1. ordered GaAs0.75Sb0.25 (No. 160): MACE-MPA-0 (machine-learned potential) formation energy -0.28 eV/atom
2. Al3PSb2 (No. 44): DD-r²SCANH calculated band gap 1.55 eV
3. LaSi2Al2 (No. 139): vdW-DF3-opt2 volume 19.2 Å³/atom
4. TiIrPtNi (Pmmm): PBEsol+DMFT calculated band gap 0.00 eV
5. Sc2Te2S (No. 15): PET-OMAD-S (machine-learned potential) shear modulus (Hill average) 33.54 GPa, Young's modulus (Hill average) 81.39 GPa, highest zone-centre vibration of the computed cell 289.3 cm⁻¹, energy of mixing from Sc2S3 and Sc2Te3 in the C2/c structure 41.3 meV/atom, Poisson's ratio (Hill average) 0.213, longitudinal speed of sound in a polycrystal 4.294 km/s
6. Ga2S2Te (No. 109): DFT-r2SCAN static dielectric constant 8.4
7. K2NaVO8 (I-42m): optB88-vdW+U volume 13.3 Å³/atom
8. Cd2SnS2Te (No. 156): DFT-r2SCAN (remark: without LO-TO splitting) highest zone-center phonon frequency 234 cm-1
9. TiPtPd2 (P4/mmm), on the lattice of HfPtPd2: DFT-PBEsol (remark: doubtful: the average over energy may be far from the value at the Fermi level itself, and can even change the other way) density of states within about 0.2 eV of the Fermi level 0.497 states/eV per atom, mean Fermi velocity 2.119 10⁵ m/s
10. Ga2AlSb3 (I-4m2), +3.6% uniaxial strain along [100], other dimensions held: DFT-HSE06 calculated smallest direct gap 0.755 eV
11. ZrMoS4 (Pmmn), +2.4% uniaxial strain along [100]: rVV10 (remark: without LO-TO splitting) highest zone-center phonon frequency 365 cm-1
12. HfTi2V6Mn3 (Immm), -3.6% biaxial strain in the (001) plane, other dimensions held: DFT-r2SCAN density of states within about 0.4 eV of the Fermi level 0.921 states/eV per atom, energy relative to the unstrained cell 51.19 meV/atom, mean in-plane stress, positive in tension -18.12 GPa
13. HfIrCu (No. 63), +1.6% biaxial strain in the (010) plane: DFT-PBEsol volume 16.0 Å³/atom
14. RbNaZn2P2 (No. 164): PET-OMat-S (machine-learned potential) lowest optical phonon at the zone centre (negative if imaginary) 57.83 cm⁻¹
15. Sr2RuRhFe2Si4 (No. 21): MACE-MPA-0 (machine-learned potential) shear modulus (Hill average) 55.06 GPa, Young's modulus (Hill average) 133.9 GPa, Poisson's ratio (Hill average) 0.216, longitudinal speed of sound in a polycrystal 5.192 km/s, transverse speed of sound in a polycrystal 3.123 km/s, elastic Debye temperature 394.2 K
16. MgCd2S2Te (P3m1): TASK hole mass (harmonic mean over directions) 0.386 m_e
17. ordered Sn0.5Si0.5S2 (No. 82): PET-OMat-S (machine-learned potential) bulk modulus 16 GPa
18. sphalerite zinc telluride: PET-OMAD-S (machine-learned potential) volume 28.0 Å³/atom; vs experiment: volume 28.08 Å³/atom (diffraction)
19. Al4N3As (No. 8): AM05 calculated band gap 0.00 eV
20. KC2O2 (C2/m): DFT-PBEsol bulk modulus 16 GPa
21. Hf2VTiN4 (Pmm2): DFT-PBEsol net magnetic moment 0.06 μB/atom
22. MgAg2SiS4 (No. 121): SevenNet-l3i5 (machine-learned potential) (remark: without LO-TO splitting) highest zone-center phonon frequency 489 cm-1
23. Ba2Bi3 (Immm), -2% biaxial strain in the (001) plane: DFT (LDA) density of states within about 0.2 eV of the Fermi level 0.448 states/eV per atom
24. MgSr2Al7 (No. 115): DFT (LDA) volume 21.8 Å³/atom